Computed values

CN₃Ti₄ (R-3m), B substituting for C (B_{C}), site fraction 1/4 / r2SCAN / ΔE_sub: 1.13 eV
C₃GeSi₄ (Cmm2), Bi substituting for Ge (Bi_{Ge}), biaxially strained by -3% in the ordered crystal's own (110) plane, 1 out of 4 / PBEsol (remark: doubtful: it includes the strain energy of another functional's geometry) / ΔE_sub: 3.58 eV
(11-20) Co₃Si₂ surface (P-6m2), 7.5 Å thin film / LDA / net magnetic moment μ: 0.27 Bohr magnetons per atom
MgTe₂Zn (P3m1) / PBE0@PBE / theoretical direct band gap: 2.710 eV
(010) Si₂TiV surface (Cmmm), 6.3 Å thin film / PBEsol / surface energy γ: 1.49 J/m2
Al, (111)-oriented film, thickness ~12 Å, Cu replacing the outermost Al atoms / PBE (remark: doubtful: the k-mesh, or the interpolation on it, may be too coarse) / DOS within ~0.2 eV of EF: 0.309 states/eV per atom
(110) zinc-blende GeSi surface, slab thickness 15.7 Å, H-passivated / PBE0@PBE / EA: 3.03 eV
Br₃Ti (R-3), neutral interstitial O (Oᵢ), 32-site supercell, μ_Ti at the Ti-rich limit / PBE+D3(BJ) / E_f: -1.91 eV
NbS₅Se₃W₃ (Pm) / r²SCAN+D3(BJ) / E_form: -0.78 eV per atom
Al₂GaInO₆ (R3) / PBE (remark: doubtful: it includes the strain energy of another functional's geometry) / E_form: -2.26 eV per atom
GeSiO4 (P-421m), (100) surface, 4.4 Å film / PBE / mean NN distance: 1.679 Å / vertical distance between the film's topmost and bottommost nuclei: 3.809 Å / closest atom–atom distance: 1.629 Å
Al₂As₃Ga₂Sb (Cmm2) / r2SCAN / E_form: -0.43 eV per atom
HfSe₃TaTe (Pm), neutral Te-on-Se antisite defect (Te_{Se}) (site 4 of 6), 24-site supercell / r²SCAN+D3(BJ) / mean outward displacement of first-shell atoms from the defect site: 0.056 Å / maximum host-atom displacement: 0.071 Å
(100) Bi₂MgTiZr₂ surface (Immm), 4.2 Å thin film / PBE / work function φ: 3.56 eV
fluorite-type Cl₂Sr (Fm-3m), neutral missing Cl atom (v_{Cl}), 24-site supercell / r2SCAN / mean outward displacement of first-shell atoms from the defect site: -0.015 Å / maximum host-atom displacement: 0.039 Å
F₈Li₇Na (Fm-3m) / PBE+D3(BJ) (remark: doubtful) / hole effective mass mh* harmonically averaged over directions: 2.531 m_0
InO₃V (R32) / HSE06 / largest single-site spin moment (m_max): 1.570 μ_B
Li₂NbO₆Ta (R3) / HSE06@PBE / theoretical Eg: 5.44 eV
(010) NiPdSi surface (Amm2), 16.9 Å thin film / r2SCAN / DOS within ~0.2 eV of EF: 0.297 states/eV per atom
AgAuMg₂ (Fm-3m) / PBEsol / density: 8.450 g/cm^3 / mean NN distance: 2.825 Å / unit cell dimension a: 6.525 Å / mean interatomic distance between silver and its 8 nearest neighbouring atoms: 2.825 Å / mean interatomic distance between gold and its 8 nearest neighbouring atoms: 2.825 Å
Pd2PtNi12 (C2/m) / EAM (force field) / polycrystalline transverse sound velocity: 2.513 km/s / ΘD (elastic): 368.8 K
Al₂InP₃ (Cmc2₁) / r2SCAN / theoretical Eg: 2.13 eV
osbornite (NTi), (110) face, 5.9 Å thin film / revPBE / surface energy γ: 2.66 J/m2
Li4NF (I41/a), neutral N vacancy, 24-atom cell / PBEsol / mean outward displacement of first-shell atoms from the defect site: 0.160 Å / maximum host-atom displacement: 0.339 Å
AlN₃ScY (P3m1) / PBE / static dielectric constant κ: 44.5
IrNiSi2 (Pmc21), (010) surface, 6.0 Å film / PET-OMat-S (machine-learned potential) / surface energy γ: 2.56 J/m2
hexagonal MoTe₂, Sb substituting for Te (Sb_{Te}), site fraction 1/16 / rev-vdW-DF2 / unit cell dimension a: 3.547 Å / c: 13.71 Å / ⟨dNN⟩ (dopant site, 3-fold coordination): 2.749 Å / volume change per atom: -1.770 %
Bi2OS2 (P4/nmm) / LDA / theoretical direct band gap: 0.778 eV; vs experiment: band gap 0.99 eV (tetragonal layered, CeOBiS2 type, powder, diffuse reflectance)
Ge₂SSe (Pmc2₁), freestanding sheet, 2 layers thick / HSE06@PBE / theoretical direct band gap: 1.890 eV; vs experiment: bulk Ge2SSe (alloy, Pnma): smallest direct gap 1.38 eV (polarised absorption and photoreflectance)
In₂SSe (P-3m1), freestanding sheet, layer count 1 / LDA / E_form: -0.52 eV per atom
C₄Ge₅Si (Cm) / PBEsol (remark: doubtful: it includes the strain energy of another functional's geometry) / E_form: 0.76 eV per atom
MgO₃Si, (100)-oriented film, ≈10-Å-thick layer with the outermost Si substituted by Sn, indices in the ordered crystal's lattice basis / HSE06@PBE / theoretical Eg: 4.18 eV